DFT results

formula & symmetry & system & theory & result & measured \\
\hline
orthorhombic osmium diboride & #59 & (010)-plane biaxial strain: +2.4%, cell clamped out of plane & GGA-PBE & DOS within ~0.2 eV of E$_{F}$ 0.221 states/eV per atom; strain-induced change in total energy 23.87 meV/atom; ⟨σ$_{∥}$⟩ (tension positive) 16.37 GPa & - \\
tetragonal NaFeAs (sodium iron arsenide) & #129 & - & DFT-LDA & DOS within ~0.2 eV of E$_{F}$ 0.523 states/eV per atom & - \\
TaWSi4 & P4/mmm & - & GGA-PBE & DOS within ~0.2 eV of E$_{F}$ 0.211 states/eV per atom & - \\
trigonal Ga$_{3}$Ni$_{2}$ & #164 & -1% (0001) biaxial strain & LDA+SOC & DOS within ~0.2 eV of E$_{F}$ 0.267 states/eV per atom & - \\
rock-salt scandium monosulfide & #225 & uniaxially strained by +2.25% along [110] & GGA-PBE & DOS within ~0.2 eV of E$_{F}$ 0.543 states/eV per atom; average band velocity magnitude at E$_{F}$ 6.978 10⁵ m/s; unscreened plasma energy averaged over polarisation directions 6.391 eV; mean ρ$_{0}$ × λ over crystal directions 8.950 10⁻¹⁶ Ω m²; strain-induced change in total energy 3.099 meV/atom; applied uniaxial stress (σ > 0 for tension) 2.458 GPa & - \\
bcc sodium & - & +1.12% shear, axes [110] and [001] & DFT-LDA & DOS within ~0.2 eV of E$_{F}$ 0.456 states/eV per atom; average band velocity magnitude at E$_{F}$ 10.77 10⁵ m/s; unscreened plasma energy averaged over polarisation directions 6.055 eV; mean ρ$_{0}$ × λ over crystal directions 13.93 10⁻¹⁶ Ω m² & unstrained Na (Im-3m): plasma energy 5.91 eV (from optical plasma edge, core polarisation neglected) \\
tetragonal WTiN & #109 & - & GGA-PBE & DOS within ~0.2 eV of E$_{F}$ 0.564 states/eV per atom & - \\
tetragonal Al$_{3}$Ru$_{2}$ & #139 & - & GGA-PBE & DOS within ~0.2 eV of E$_{F}$ 0.265 states/eV per atom & - \\
AlB2-type zirconium diboride & - & -0.5% (10$\bar{1}$0) biaxial strain & GGA-PBEsol & DOS within ~0.2 eV of E$_{F}$ 0.102 states/eV per atom; unscreened plasma energy averaged over polarisation directions 4.470 eV; mean ρ$_{0}$ × λ over crystal directions 22.70 10⁻¹⁶ Ω m²; strain-induced change in total energy 0.974 meV/atom; ⟨σ$_{∥}$⟩ (tension positive) -3.144 GPa & - \\
Al & Fm-3m & +1% uniaxial strain along [110], other dimensions held & r²SCAN & DOS within ~0.2 eV of E$_{F}$ 0.353 states/eV per atom; average band velocity magnitude at E$_{F}$ 15.41 10⁵ m/s; unscreened plasma energy averaged over polarisation directions 12.37 eV; mean ρ$_{0}$ × λ over crystal directions 5.316 10⁻¹⁶ Ω m²; strain-induced change in total energy 1.015 meV/atom; applied uniaxial stress (σ > 0 for tension) 1.735 GPa & unstrained Al (Fm-3m): plasma energy 14.8 eV, product of resistivity and mean free path 7.6 10⁻¹⁶ Ω m² (single crystal, by Fuchs' model, residual resistivity against thickness) \\
B2 ruthenium aluminide & - & - & r²SCAN & DOS within ~0.2 eV of E$_{F}$ 0.747 states/eV per atom; average band velocity magnitude at E$_{F}$ 5.860 10⁵ m/s; Hill shear modulus 118.7 GPa; VRH-averaged elastic modulus E 302.1 GPa; C$_{11}$ 350.5 GPa; C$_{12}$ 157.4 GPa & shear modulus 106 GPa (polycrystal, experimental column of Table 8), Young's modulus 267 GPa (B2) \\
trigonal NbHfCN & #156 & - & GGA-PBE & DOS within ~0.2 eV of E$_{F}$ 0.174 states/eV per atom; average band velocity magnitude at E$_{F}$ 4.662 10⁵ m/s & - \\
D022 TiAl3 & I4/mmm & - & GGA-PBEsol & DOS within ~0.2 eV of E$_{F}$ 0.430 states/eV per atom; average band velocity magnitude at E$_{F}$ 4.644 10⁵ m/s; unscreened plasma energy averaged over polarisation directions 4.245 eV; intraband plasma frequency ω$_{p}$ (E ∥ ab) 4.372 eV; free-carrier plasma energy in the c direction 3.980 eV; mean ρ$_{0}$ × λ over crystal directions 14.43 10⁻¹⁶ Ω m² & - \\
hcp lanthanum & #194 & -1.5% (10$\bar{1}$0) biaxial strain & WC & DOS within ~0.2 eV of E$_{F}$ 1.826 states/eV per atom & - \\
cubic ZnCNi$_{3}$ & #221 & - & r²SCAN & DOS within ~0.2 eV of E$_{F}$ 0.783 states/eV per atom & - \\
hcp lithium & - & - & GGA-PBEsol & DOS within ~0.2 eV of E$_{F}$ 0.492 states/eV per atom; average band velocity magnitude at E$_{F}$ 7.659 10⁵ m/s; unscreened plasma energy averaged over polarisation directions 6.519 eV; intraband plasma frequency ω$_{p}$ (E ∥ ab) 6.517 eV; free-carrier plasma energy in the c direction 6.523 eV; mean ρ$_{0}$ × λ over crystal directions 9.666 10⁻¹⁶ Ω m² & Li (Im-3m): plasma energy 6.4 eV (by fitting optical data) \\